Calculations on kesterite-type CZTSe (under biaxial strain of +0.75% in the (001) plane) with PBEsol yield a volume of 22.8 Å³ per atom. When unstrained Cu2ZnSnSe4 (I-42m) is measured, the volume is 22.93 Å³/atom (diffraction). Calculations on Au3Zn in Pm-3m, #221 with WC yield a volume of 16.6 Å³ per atom. Experiment gives Au3Zn (Cmce) a volume of 16.26 Å³/atom (diffraction). Calculations on Ti2CdSi in Pmmm, #47 with PBE yield a volume of 16.7 Å³ per atom. With PBEsol, we obtain for ScSi2TaO8 in I-4m2, #119 (under biaxial strain of +0.75% in the (110) plane) a volume of 10.4 Å³ per atom. Calculations on cobalt (Co) in Fm-3m, #225 with r2SCAN yield a volume of 10.8 Å³ per atom. Experimentally, Co (Fm-3m) has a volume of 11.13 Å³/atom (291 K, diffraction). Calculations on Co4GeSi3 in R3, #146 ([11-20] axis strained uniaxially by +2%) with PBE yield a volume of 11.4 Å³ per atom. Calculations on Au4CuAgSn6 in P3m1, #156 ([0001] axis strained uniaxially by +1.5%) with PET-MAD-S 1.6 (machine-learned potential) yield a volume of 22.4 Å³ per atom. Calculations on GeSn3 in C2/m, #12 (at 2 GPa) with PBEsol yield a volume of 30.5 Å³ per atom.